Computed values

Within PBE+U, pyrochlore Y₂Mn₂O₇ (uniaxial strain ∥ [001]: -2.25%) is found to have a magnetic moment of 0.55 μ_B/atom. In experiments on unstrained Y2Mn2O7 (Fd-3m), the saturation moment per atom is 0.4818 μB (powder, 5 K, magnetization versus field).

SnGe3Si2N8 in Pm (+2.4% uniaxial strain along [100], other dimensions held) was studied in MACE-MPA-0 (machine-learned potential), where its elastic strain energy equals 5.147 meV atom⁻¹ and its stress along the uniaxial loading direction (positive for tension) equals 5.366 GPa.

Sr3HfMn2O9 in P-3m1 was studied in PBE+U, where its magnetic moment equals 0.00 μ_B/atom.

Within DFT (PBEsol), a two-dimensional (2D) nanosheet of Hf₄S₅Se₃ is found to have a mean nearest-neighbour distance of 2.563 Å, a separation of the outermost nuclei along the surface normal of 3.277 Å, a lattice parameter a of 3.656 Å, a cell length b of 12.64 Å and an average of the 6 shortest interatomic distances from the Hf site of 2.584 Å.

Within vdW-DF-cx, VO₂(B) in C2/m, no. 12 (uniaxial strain ∥ [100]: -2%) is found to have a magnetic moment of 0.33 μ_B/atom.

Within HSE06@PBE, tin zirconium nitride (Sn₃Zr₃N₈) in Imm2, no. 44 is found to have a computed direct band gap of 2.110 eV.

Cd₂I₃Cl in R3̄m, no. 166 (under biaxial strain of +1.6% in the (0001) plane) was studied in PBE+D3(BJ), where its (0001) out-of-plane strain equals -1.248 %.

MnSnO3 in R3c was studied in DFT-LDA (remark: not the ground state; doubtful: it includes the strain energy of another functional's geometry), where its enthalpy of formation equals -1.67 eV/atom.

Within DFT (PBEsol), intermetallic FeNi in R3̄m, no. 166 is found to have a density of states within about 0.2 eV of the Fermi energy of 0.907 states/eV per atom, an avg. Fermi velocity v_F of 3.450 10⁵ m/s, a near-E_F spin polarization of -46.89 % and a largest atomic spin magnetic moment of 2.398 μ_B. Measurements on FeNi (alloy, Fm-3m) find an ordered moment of 2.6 μB (for Fe, neutron diffuse scattering).

copper aluminum chloride (CuAlCl₄) in Cmmm, no. 65 (under 6 GPa) was studied in DFT (PBEsol), where its V/N equals 17.8 Å3/atom. Experimentally, CuAlCl4 (Pna21) at ambient pressure has a volume of 25.06 Å³/atom (293 K, diffraction).

Within r2SCAN meta-GGA, intermetallic TiW in Cmmm, no. 65 is found to have a density of states within about 0.2 eV of the Fermi energy of 1.312 states/eV per atom and an avg. Fermi velocity v_F of 4.155 10⁵ m/s.

Within DFT (PBEsol), GaAl2P2As in Imm2 (+4.5% shear strain between [001] and [100]) is found to have a computed E_g of 1.12 eV.

tin molybdenum sulfide (SnMoS₄) in P6̄m2, no. 187 (uniaxial strain ∥ [0001]: +4.5%) was studied in PBE+D3(BJ), where its strain averaged over the two transverse directions equals -0.114 %.

Within HSE03, CuAsF₄ in R3̄m, no. 166 (same cell size and shape as CuSbF₄) is found to have a computed E_g of 1.81 eV.

tantalum tin telluride (TaSnTe₄) in P6̄m2, no. 187 (shear strain of +4.5% between the [112̄0] and [0001] directions) was studied in rev-vdW-DF2, where its mean nearest-neighbour distance equals 2.940 Å, its minimum first-shell coordination distance d_min of Ta equals 2.807 Å and its distance from tantalum to the furthest atom in its first coordination sphere equals 2.815 Å.

Within DFT (PBEsol), stumpflite (PtSb) is found to have a V/N of 20.6 Å3/atom. Experimentally, it has a volume of 20.10 Å³/atom (diffraction).

Within PET-OMAD-S (machine-learned potential), YGaAlN3 in C2/m is found to have a lowest optical-branch frequency at the BZ center (negative for an imaginary mode) of -28.36 1/cm.

Within rVV10, PdPtS₄O₁₀ in P1̄, no. 2 (same cell size and shape as PdPtSe₄O₁₀) is found to have a mean nearest-neighbour distance of 1.621 Å and an average of the 3 shortest interatomic distances from the S site of 1.595 Å.

Within r2SCAN meta-GGA, wurtzite AlSb is found to have a K_0 of 56 GPa. When AlSb (F-43m) is measured, the bulk modulus is 59.3 GPa (single crystal, 300 K).

Within GW (G0W0@PBE), SnSi₄C₅ in I4̄m2, no. 119 (under biaxial strain of +1.5% in the (001) plane) is found to have a computed E_g of 1.88 eV.

ZnSnCSe in I2₁2₁2₁, no. 24 was studied in PET-OMAD-S (machine-learned potential), where its V/N equals 19.1 Å3/atom.

Within SevenNet-l3i5 (machine-learned potential), magnesium oxide (MgO) in P6₃mc, no. 186 is found to have a c44 of 43.30 GPa, a Hill-averaged Poisson ratio of 0.321, a polycrystalline longitudinal elastic wave velocity v_l of 8.087 km/s, a shear sound speed (polycrystalline) of 4.153 km/s and a Debye temperature (elastic) of 600.0 K. In experiments on MgO (Fm-3m), the longitudinal speed of sound is 9.661 km/s. In experiments on MgO (periclase, Fm-3m), the Debye temperature is 942 K. In experiments on MgO (phase not stated), the Poisson's ratio is 0.18 (zero pressure). In experiments on MgO (rock salt, Fm-3m), the transverse speed of sound is 6.049 km/s (300 K, Hill average of single-crystal elastic constants, ultrasonic pulse).

intermetallic PdCuSnBi in P3m1, no. 156 was studied in rev-vdW-DF2, where its V/N equals 21.8 Å3/atom.

Li₃SbNi₂O₆ in C2/c, no. 15 was studied in SCAN, where its computed E_g equals 1.14 eV.

barium strontium titanium oxide (BaSrTi₂O₆) in Fm3̄m, no. 225 ((001) plane strained biaxially by +1.5%, remaining dimensions unchanged) was studied in DFT (PBEsol) (remark: doubtful), where its directional harmonic mean hole mass ⟨1/m_h*⟩⁻¹ equals 1.164 m0.

Ta₂WCN₂ in Amm2, no. 38 (uniaxial strain ∥ [010]: +3%) was studied in r2SCAN+rVV10, where its V/N equals 11.5 Å3/atom.

Within DFT (PBE), manganese selenide (MnSe₂) in Pa3̄, no. 205 (AFM stacking of FM (111) layers) is found to have a magnetic moment of 0.00 μ_B/atom. In the lab, MnSe2 (P-3m1) shows a saturation moment per atom of 1.3 μB (monolayer, film, approximate, MBE-grown on GaSe-seeded GaAs).

LiAu in R-3m was studied in SCAN (remark: doubtful: it includes the strain energy of another functional's geometry), where its relative energy vs. the P2/m polymorph equals 98.33 meV atom⁻¹.

Within DFT (PBEsol), intermetallic Cr₃Fe₃Bi₂ in P6̄m2, no. 187 is found to have a density of states within about 0.2 eV of the Fermi energy of 0.971 states/eV per atom, a near-E_F spin polarization of -22.76 % and a largest atomic spin magnetic moment of 2.329 μ_B.

Within HSE06@PBE, In3AlGa2P6 in P31m (+2% biaxial strain in the (0001) plane) is found to have a computed direct band gap of 1.540 eV.

platinum palladium silicide (PtPdSi₂) in P2₁/m, no. 11 (under biaxial strain of -1% in the (010) plane) was studied in DFT (PBE), where its density of states within about 0.2 eV of the Fermi energy equals 0.221 states/eV per atom.

tetragonal ZrO₂ (under 5 GPa) was studied in DFT (PBE) (remark: doubtful), where its directional harmonic mean hole mass ⟨1/m_h*⟩⁻¹ equals 1.501 m0.